crystal & space group & case & method & remark & result & experiment \\
\hline
Ge5Si3 & R3m & Al substituting for Si (site 1 of 3), 1 in 12 & DFT-r2SCAN & - & calculated max. energy gap near E$_{F}$ 0.619 eV; calculated ε(lowest unoccupied) − ε(highest occupied) 0.000 eV & - \\
Nb$_{2}$S$_{5}$(100) & No. 5 & thickness t = 19.5 Å & HSE06+D3(BJ) & - & calculated direct band gap 1.324 eV & - \\
Ga$_{3}$PAsSb(11-20) & No. 156 & thickness t = 8.1 Å & DFT-HSE06 & - & ionization potential (IP) 5.28 eV & - \\
Heusler Ni$_{2}$MnIn(110) & - & thickness t = 4.2 Å & MACE-MPA-0 (machine-learned potential) & - & surface formation energy 1.18 J/m² & - \\
wurtzite AlP & - & - & HSE03 & - & calculated band gap 2.50 eV & AlP (phase not stated): band gap 2.45 eV (approximate) \\
MnPdGe & P-62m & (10-10) surface, 4.1 Å film & DFT-r2SCAN & - & magnetic moment 1.39 μB per atom & - \\
InGaSe$_{2}$ & No. 8 & ultrathin sheet, 2 layers thick & PBE+D3(BJ) & doubtful & ionization potential (IP) 5.51 eV & - \\
FeB-type MnB(001) & No. 62 & thickness t = 4.1 Å & DFT-r2SCAN & doubtful & work function Φ 4.64 eV & - \\
AlAs & - & (110) film, about 14 Å thick, with Sb for the outermost As & DFT-PBEsol & - & average distance from each atom to its closest neighbor 2.463 Å; vertical distance between the top and bottom atoms 13.04 Å; separation between a replacement atom and the closest atom in the rest of the thin film 2.582 Å & - \\
NbC(110) & No. 216 & thickness t = 6.8 Å & DFT (LDA) & - & average DOS within approximately ±0.2 eV of the Fermi level 0.335 states/eV per atom & - \\
AlBN2 & R3m & (11-20) surface, 7.1 Å film & DFT-r2SCAN & - & ionization potential (IP) 5.00 eV & - \\
CdZn$_{4}$Se$_{5}$(11-20) & No. 160 & thickness t = 6.1 Å & DFT-PBEsol & - & ionization potential (IP) 5.67 eV & - \\
Zn$_{4}$S$_{2}$SeTe & No. 160 & neutral v$_{Se}$ center, periodic cell with 32 atoms & DFT-PBE & - & mean outward displacement of first-shell atoms from the defect site -0.092 Å; maximum host-atom displacement 1.069 Å & - \\
BaSrCa$_{2}$Ti$_{4}$O$_{12}$ & No. 139 & - & DFT-r2SCAN & - & conduction-band effective mass 0.61 mₑ & - \\
WMoSe4 & Pmma & - & HSE06@PBE & - & calculated direct band gap 1.511 eV & WMoSe4 (alloy, P63/mmc): smallest direct gap 1.56 eV (optical absorption at room temperature) \\
Pb3S2Se & P-3m1 & - & DFT-PBEsol & - & Voigt–Reuss–Hill shear modulus 32.11 GPa; VRH-averaged elastic modulus E 81.32 GPa; elastic stiffness coefficient c$_{11}$ 98.96 GPa; elastic stiffness coefficient c$_{12}$ 30.03 GPa; elastic stiffness coefficient c$_{13}$ 45.31 GPa; elastic stiffness coefficient c$_{33}$ 82.97 GPa & - \\
TiMoN$_{2}$(11-20) & No. 187 & thickness t = 5.8 Å & DFT-PBE & - & average distance from each atom to its closest neighbor 2.017 Å; film thickness (nucleus to nucleus) 4.318 Å; closest atom–atom distance 1.943 Å & - \\
Mo3TlTe3 & P63/m & neutral Te-on-Mo antisite, 28-atom cell & DFT-PBEsol & - & mean outward displacement of first-shell atoms from the defect site 0.151 Å; maximum host-atom displacement 0.486 Å & - \\
RhCo$_{4}$(110) & No. 87 & thickness t = 7.9 Å & DFT-PBEsol & - & average distance from each atom to its closest neighbor 2.385 Å; film thickness (nucleus to nucleus) 6.843 Å; closest atom–atom distance 2.345 Å & - \\
HfVO$_{4}$ & No. 11 & - & DFT-PBE & - & average distance between Hf and its 5 nearest neighbours 2.037 Å & - \\
NaAg$_{4}$Cl$_{5}$ & No. 2 & - & PBE+D4 & - & calculated band gap 1.25 eV & - \\
NbS2 & - & sheet & DFT-r2SCAN & - & average two-dimensional elastic modulus E$_{2D}$ 91.73 N/m & - \\
α-Al$_{2}$S$_{3}$ & - & As$_{S}$ center (site 2 of 3), 1/18 substitution & PBE+D3 & - & net magnetic moment of the simulation cell (spin only) 1 Bohr magnetons; maximum local spin moment 0.267 Bohr magnetons & - \\
TaMoS$_{4}$ & No. 187 & Bi$_{Ta}$ center, 1/4 substitution & PBE+D3(BJ) & - & unit-cell parameter a 3.293 Å; unit cell dimension c 12.00 Å; mean dopant-site bond length (CN = 6) 2.662 Å; ΔV$_{atom}$/V$_{atom}$ 4.125 % & - \\